Simulation summary

| Formula | Space group | System | experiment | Functional | Remark | Calculated minimum vertical gap between the valence and conduction bands [eV] |
|---|---|---|---|---|---|---|
| wolframite-type indium niobate | - | - | - | HSE | - | 5.03 |
| K2Si2O5 | Cc | - | - | rVV10 | - | 4.12 |
| magnesite (MgCO3) | R-3c | - | - | r2SCANh | - | 7.47 |
| yttrium lithium fluoride | I4$_{1}$/a | r2SCAN-optimized structure | band gap 10.3 eV (scheelite, single crystal) | evGW0 | - | 13.07 |
| AsNaS$_{2}$ | P2$_{1}$/c | - | band gap 2.23 eV | HSEsol | - | 2.09 |
| AgCd2GaS4 | Pmn21 | - | band gap 2.28 eV (single crystal, 297 K, optical absorption edge) | r²SCAN | - | 1.58 |
| Ba4Ru3O10 | Cmce | - | - | SCAN | - | 0.52 |
| rock-salt YN | Fm-3m | on the r2SCAN structure | smallest direct gap 1.45 eV (powder, optical absorption edge) | LC-ωPBE | - | 6.38 |
| CoSb2O6 | P42/mnm | - | optical gap 1.82 eV (powder, UV-visible spectroscopy) | r2SCAN+U | - | 1.18 |
| BFe$_{2}$O$_{12}$P$_{3}$ | P6$_{3}$/m | r2SCAN+U relaxed structure | - | HISS | - | 5.17 |
| B$_{4}$Be$_{4}$Na$_{2}$O$_{11}$ | P1 | r2SCAN-optimized structure | - | HSE | - | 6.86 |
| PdSe | P42/mbc | - | - | HSEsol | - | 1.01 |
| hetaerolite (zinc manganite) | - | - | band gap 1.7 eV (spinel, p-type) | BLYP | - | 1.12 |
| rock-salt PbTe | Fm-3m | - | smallest direct gap 0.32 eV (rocksalt, 300 K, direct) | r²SCAN | - | 1.10 |
| cryolite-type potassium hexafluoroyttrate | P2$_{1}$/c | - | - | B3LYP | - | 8.81 |
| Cs$_{2}$CuNbSe$_{4}$ | Fddd | - | - | r2SCAN0 | - | 3.82 |
| monoclinic Cu2GeS3 | Cc | on the r2SCAN structure | band gap 1.59 eV (exciton photoluminescence) | r2SCANh | - | 1.03 |
| cadmium tetraphosphide | P2$_{1}$/c | - | band gap 0.91 eV | r2SCAN+D3 | - | 0.71 |
| Ag$_{2}$KPS$_{4}$ | I$\bar{4}$2m | - | - | HSE06+D3 | - | 2.63 |
| CdCsSe$_{3}$Sm | Cmcm | - | band gap 2.47 eV (single crystal, (010) face) | r2SCAN0 | 4f levels left out | 4.00 |
| CdSe$_{4}$SnTl$_{2}$ | I$\bar{4}$2m | cell and ions relaxed in r2SCAN+rVV10 | band gap 1.39 eV (optical) | HSE06 with spin-orbit coupling | - | 0.89 |
| zinc-blende ZnS | F-43m | - | band gap 3.7 eV (295 K, optical transmission) | HSE | - | 3.28 |
| In2Te3 | Imm2 | - | In2Te3 (F-43m): smallest direct gap 1.14 eV (298 K) | GGA-PBE | - | 0.16 |
| tetragonal AuBr$_{3}$Cs perovskite | I4/mmm | cell and ions relaxed in r2SCAN+rVV10 | band gap 1.6 eV | GLLB-SC | - | 0.74 |